Calculated properties

beta-silicon nitride by GFN1-xTB (tight binding) → wavenumber of the lowest-lying optical phonon at the Brillouin zone centre (negative if imaginary) 146.0 cm-1
Ge5C3 (Cm, monoclinic), +3% biaxial strain in the (001) plane, other dimensions held by DFT (PBEsol) → mean nearest-neighbour distance 1.934 Å, min. Ge–1NN distance 2.001 Å, longest Ge bond length in the first coordination shell 2.434 Å
V6AgO15 (Cm, monoclinic) by PBE+U → maximum atom-resolved spin moment 0.590 Bohr magnetons
Rb2Fe2Nb4O13 (C2/m, monoclinic) by PBE+U → enthalpy of formation -2.68 eV/atom
CsMgF3 (Pm-3m), -3% uniaxial strain along [111] by DFT (PBEsol) → conduction-band effective mass 0.43 mₑ
ferroelectric orthorhombic zirconia by rigid-ion Morse (force field) → structural energy difference relative to the P21/c form -5.28 meV/atom
bcc sodium by PBE+D3(BJ) → electronic DOS in a window of about ±0.2 eV centered on the Fermi energy 0.441 states/eV per atom, Fermi velocity averaged over the Fermi surface 10.88 10⁵ m/s, shear modulus (VRH average) 3.22 GPa, E_Hill 8.61 GPa, second-order elastic constant C11 10.01 GPa, second-order elastic constant C12 8.22 GPa; vs experimental value: shear modulus = 2.53 GPa (bcc, 298 K), Young's modulus = 6.8 GPa (bcc, 298 K), C11 = 7.39 GPa (single crystal, 299 K, low reliability), C12 = 6.22 GPa (bcc, single crystal)
TiRuO4 (P-421m, tetragonal), +1% uniaxial strain along [001], other dimensions held by DFT (PBE) (remark: without LO-TO splitting) → maximum zone-center phonon frequency (no LO-TO splitting) 694 cm-1
Ga6NP5 (C222, orthorhombic), +1.2% biaxial strain in the (001) plane by PW91 → calculated direct band gap 0.705 eV
zinc arsenide (Zn3As2) (P42/nmc, tetragonal), on the lattice of Zn3P2 by DFT (PBE) (remark: without LO-TO splitting) → maximum zone-center phonon frequency (no LO-TO splitting) 260 cm-1; vs experimental value: Zn3As2 (P42/nmc): highest zone-centre phonon = 252.1 cm⁻¹ (film, Raman)
gallium(II) sulfide (GaS), two-dimensional (2D) nanosheet by DFT-LDA → E_vac − E_CBM 3.64 eV
TaNbTe4 (P-6m2, hexagonal), +2% biaxial strain in the (0001) plane, other dimensions held by rev-vdW-DF2 → electronic DOS in a window of about ±0.2 eV centered on the Fermi energy 1.005 states/eV per atom, direction-averaged in-plane stress σ_ip (positive for tension) 2.362 GPa
Rb2TlSbCl6 (Fm-3m, cubic) by r²SCAN+rVV10 → calculated direct band gap 1.425 eV
InAl4N5 (R-3m, rhombohedral), -0.75% biaxial strain in the (0001) plane by mBJ → harmonic mean of the directional hole effective masses 0.716 mₑ
NbVO4 (I41md, tetragonal) by PET-OMat-S (machine-learned potential) (remark: without LO-TO splitting) → maximum zone-center phonon frequency (no LO-TO splitting) 784 cm-1
BiSbTe3, two-dimensional (2D) nanosheet, +1.6% biaxial strain in its plane by HSEsol (remark: doubtful) → VBM depth below vacuum 5.63 eV